How well do first-principles methods describe Mn3Si (Fm-3m)?

Formation energy: calculated: PBE -0.306 eV/atom; r²SCAN -0.203 eV/atom; LDA -0.348 eV/atom; PBE0 -0.032 eV/atom; PBE+D3 -0.411 eV/atom; vdW-DF3-opt2 -0.339 eV/atom; PBEsol -0.33 eV/atom; SevenNet-l3i5 (machine-learned potential) -0.357 eV/atom; r2SCAN+rVV10 -0.242 eV/atom; r2SCAN0 0.027 eV/atom; revPBE+D3 -0.456 eV/atom; optB86b-vdW -0.337 eV/atom; MACE-MPA-0 (a learned potential that was trained on PBE), at its own relaxed structure and not DFT's -0.265 eV/atom; PET-OMATPES (a learned potential that was trained on r2SCAN), at its own relaxed structure and not DFT's -0.308 eV/atom | experiment: -136.8 kJ/mol, or -0.35451 eV/atom (formation enthalpy); -110.5 kJ/mol, or -0.2863 eV/atom (formation enthalpy, cubic, 298 K); -137 kJ/mol, or -0.356 eV/atom (formation enthalpy, 298 K); -25.6 kcal/mol, or -0.278 eV/atom (formation enthalpy, 298 K)
Volume: calculated: PBE 11.23 Å³/atom; rVV10 11.18 Å³/atom; r2SCAN+rVV10 11.15 Å³/atom; SCAN+rVV10 11.97 Å³/atom; r2SCAN0 15.19 Å³/atom; r2SCANh 13.95 Å³/atom; MACE-MPA-0 (machine-learned potential) 10.88 Å³/atom; HSE06+D3 14.03 Å³/atom; MS2 10.84 Å³/atom; PBEsol 10.68 Å³/atom; LDA 10.36 Å³/atom; r²SCAN 11.24 Å³/atom; PBE0 14.8 Å³/atom; HSE06 10.81 Å³/atom | experiment: 11.71 Å³/atom (diffraction); 11.67 Å³/atom (diffraction)
Density: calculated: PBE 7.13 g/cm³; r²SCAN 7.12 g/cm³ | experiment: 6.6 g/cm³ (cubic, theoretical density); 6.71 g/cm³ (low temperature form, pycnometry); 6.72 g/cm³
Lattice constant a: calculated: r²SCAN 5.645 Å; PBE 5.642 Å; revPBE 5.677 Å; rVV10 5.634 Å; LDA 5.492 Å; rev-vdW-DF2 5.589 Å; BEEF-vdW 5.662 Å; PBEsol 5.549 Å; MS2 5.577 Å; HSE06 6.186 Å; HSEsol 6.089 Å; vdW-DF3-opt2 5.581 Å; PBE0 6.187 Å; AM05 5.54 Å | experiment: 5.715 Å (diffraction); 5.722 Å (DO3)
Resistivity at 300 K: calculated: PBEsol 40 μΩ cm; phonons alone in PBEsol, with the spins held in order, at 300 K 40.12 μΩ cm | experiment: 160 μΩ cm (293 K)
Band gap: calculated: r2SCAN+SOC 0.00 eV; MS1 0.00 eV; MS-PBEl 0.00 eV; HSE06 0.00 eV; SCAN+rVV10 0.00 eV; LDA (VWN) 0.00 eV; r2SCAN+rVV10 0.00 eV; PBE 0.00 eV; vdW-DF-cx 0.00 eV; LDA 0.00 eV; rSCAN 0.00 eV; MN15-L 0.00 eV; AM05 0.00 eV; r²SCAN 0.00 eV | experiment: 0 eV (a metal, no gap)